| Compound | Symmetry | measured | Functional | Remark | Calculated bandgap energy [eV] |
|---|---|---|---|---|---|
| gamma-In2Se3 | P61 | band gap 1.81 eV (γ) | G0W0 with spin-orbit coupling | - | 2.17 |
| Na6MgCl8 Suzuki phase | - | - | DFT-HSE06 | - | 6.57 |
| ZnSiAsP | Cc, no. 9 | - | DD-RSH-CAM with spin-orbit coupling | - | 1.81 |
| TlCrP2O7 | P21/c, no. 14 | - | r2SCAN+U | - | 3.43 |
| In2GeS | I-42d, no. 122 | - | HSEsol | - | 0.68 |
| matlockite-type PbBrF | - | - | G0W0 with spin-orbit coupling | - | 4.05 |
| Zn4Si2O7(OH)2·H2O | Imm2, no. 44 | - | DD-r2SCANH with spin-orbit coupling | - | 7.52 |
| MgAl2Te4 | I-4, no. 82 | - | DFT-r2SCAN | - | 2.62 |
| perovskite RbMnF3 | - | - | DFT-HSE06 | - | 5.48 |
| pyrite-type CdSe2 | - | - | DD-r2SCANH with spin-orbit coupling | - | 1.63 |
| LaNbO4 | I41/a, no. 88 | LaNbO4 (C2/c): optical gap 4.35 eV (from a fit that allows for excitons, at an unstated temperature, by diffuse reflectance, on a powder) | DFT-HSE06 | - | 5.88 |
| NaInSi2O6 | C2/c, no. 15 | - | DD-r2SCANH with spin-orbit coupling | - | 7.78 |
| MgZr3C2 | P63/mmc | - | DFT-r2SCAN | - | 0.00 |
| VBO4 | I-4 | - | DFT-HSE06 | - | 4.55 |
| BaBi2O4 | C2/m, no. 12 | - | DD-r2SCANH with spin-orbit coupling | - | 4.73 |
| Dy2(CN2)NCl | Cmmm, no. 65 | - | DFT-HSE06 | 4f levels left out | 2.87 |